DFT results

revPBE+D3 run on cubic Cd₂RbCsF₆ (Fm-3m, cubic) (remark: doubtful) finished: m_h* (harmonic average over directions) = 1.070 m0
SevenNet-0 (machine-learned potential) run on CuAu-ordered In₀.₅Ga₀.₅Sb (P-4m2, tetragonal), neutral Ga_{Sb} center, 32-site supercell, all Δμ = 0 relative to the elemental phases finished: formation energy E_f = 0.7 eV
PBE run on tantalum(III) nitride, (11-20) film, thickness ≈ 10 Å finished: unit-cell parameter a = 2.898 Å, length of lattice vector b = 5.110 Å, mean nearest-neighbour distance = 2.172 Å, geometric thickness (center to center of the outermost atoms) = 8.673 Å
PBE+D3(BJ) run on hexagonal TaVSe₄ (P-6m2, hexagonal), neutral v_{Se} center (next to 3 V), -0.8% biaxial strain in the (0001) plane, 24-atom supercell finished: average outward displacement of the defect's nearest neighbors = 0.260 Å, maximum host-atom displacement = 0.665 Å
PBE run on beta-moly disilicide(0001) surface, 11.0 Å thick film finished: work function φ = 4.2 eV; vs experiment: MoSi2 (I4/mmm): work function = 4.73 eV
r2SCAN run on hexagonal molybdenum mononitride (P6₃/mmc, hexagonal) finished: density of states N(E) averaged over approximately E_F ± 0.4 eV = 0.406 states/eV per atom
LDA run on monoclinic TiZr₂SSe₅ (Cm, monoclinic), sheet, thickness 1 layer (remark: doubtful) finished: work function φ = 5.6 eV
PBE run on orthorhombic ordered AlP₀.₂₅As₀.₇₅ (Pmm2, orthorhombic), neutral As_{Al} center (next to 4 As), supercell of 32 atoms finished: average outward displacement of the defect's nearest neighbors = 0.139 Å, maximum host-atom displacement = 0.144 Å
PBE+D3 run on orthorhombic ordered Mg₀.₈Zn₀.₂O (Immm, orthorhombic), Cl_{O} center (site 1 of 3), substituted fraction x = 1/25 finished: calculated widest band gap in the vicinity of the Fermi level = 3.037 eV, calculated energy gap between occupied and unoccupied states = 0.000 eV
PBE run on alpha-Sr2CrO4 (I4/mmm) finished: magnetization M = 0.3 μ_B/atom
r²SCAN+D3(BJ) run on Ca2ZrTiO6 (I4/m) (remark: doubtful) finished: m_e* = 1.02 m0
PBE run on Si2CGe (P3m1), (11-20) surface, 5.2 Å film finished: work function φ = 4.9 eV
optB88-vdW run on Ti5NbC3N3 (Cm), Se substituting for N (next to 2 Nb and 4 Ti), 16.7% Se finished: density of states N(E) averaged over approximately E_F ± 0.4 eV = 0.350 states/eV per atom
EAM (force field) run on tetragonal Au₂Pd(001) surface (I4/mmm, tetragonal), 12.1 Å thick film finished: surface formation energy = 1.1 J m⁻²
LDA run on BaSrTiSnO6 (Pmm2) finished: mean bond length at the Sr site for 12-fold coordination = 2.803 Å
PBEsol run on aluminium(311) surface, 8.5 Å thick film finished: surface formation energy = 1.2 J m⁻²; vs experiment: Al (Fm-3m): mean surface energy = 1.08 J/m² (at the melting point)
PBEsol run on cubic MnTiBa₂O₆ (Fm-3m, cubic), neutral V_{Ba} center, 30-site supercell, all Δμ = 0 relative to the elemental phases (remark: not the ground state; doubtful) finished: formation energy E_f = 8.5 eV
LDA run on pyrite-type nickel disulphide (Pa-3, cubic) (remark: doubtful: it includes the strain energy of another functional's geometry) finished: ΔH_f = -0.5 eV per atom; vs experiment: formation enthalpy = -124.9 kJ/mol (298 K)
PBEsol run on SiO2 (Pna21), (100) surface, 5.1 Å film finished: CBM depth below vacuum = 2.8 eV; vs experiment: SiO2 (amorphous): electron affinity = 0.9 eV (300 K, approximate)
LDA run on rhombohedral ZnGeHfSnO₆ (R3, rhombohedral) finished: atomic volume = 12 Å3/atom
r2SCAN run on orthorhombic NiPdSi₂(100) surface (Pmn2₁, orthorhombic), 6.8 Å thick film finished: surface formation energy = 1.6 J m⁻²
PBE run on rhombohedral ordered Cs₀.₅K₀.₅Br (R-3m, rhombohedral), neutral Cs_{K} center, supercell of 28 atoms finished: average outward displacement of the defect's nearest neighbors = 0.167 Å, maximum host-atom displacement = 0.175 Å
PBE run on orthorhombic ordered WGe₀.₅Si₁.₅(001) surface (Imma, orthorhombic), 8.0 Å thick film finished: mean nearest-neighbour distance = 2.556 Å, slab thickness d between the centres of the outermost atoms = 7.216 Å, shortest interatomic contact = 2.483 Å
PET-OMat-S (machine-learned potential) run on tetragonal WGeSi (I4mm, tetragonal) finished: bulk elastic modulus = 188 GPa